DFT results

- monoclinic Al2Na2S3Te in C2: DFT (LDA) atomic volume 23.6 Å3/atom
- orthorhombic MgPb3SeTe3 in Amm2: DFT (PBEsol) atomic volume 30.7 Å3/atom
- tetragonal IrPt2Zn in P4/mmm: DFT (r2SCAN) atomic volume 14.5 Å3/atom
- tetragonal Ba3S7Ti2 in I4/mmm: PET-OMAD-S (machine-learned potential) atomic volume 23.4 Å3/atom
- hexagonal CCoN2 in P63/mmc: r²SCAN+rVV10 atomic volume 8.7 Å3/atom
- Sn2SbAs5 in Fmm2: DFT (PBEsol) atomic volume 23.1 Å3/atom
- tetragonal Hg3SeTe2 in I-4m2: Stillinger-Weber (force field) atomic volume 31.8 Å3/atom
- tetragonal AuCa2Pd in P4/mmm: DFT (r2SCAN) atomic volume 22.5 Å3/atom
- trigonal Ge3PbSiSn7 in P3m1, under 3 GPa pressure: PET-OMat-S (machine-learned potential) atomic volume 30.4 Å3/atom
- rhombohedral C2Cs2MgO6 in R-3m: DFT (r2SCAN) (remark: doubtful: it relaxed to a cell whose proportions differ from the given one's by over 8%) atomic volume 15.6 Å3/atom
- trigonal IrRuSe6Sr in P312: PET-OMat-S (machine-learned potential) atomic volume 23.9 Å3/atom
- beta-Cl4Th: DFT (PBEsol) atomic volume 26.8 Å3/atom [measured: volume = 26.98 Å³/atom (diffraction)]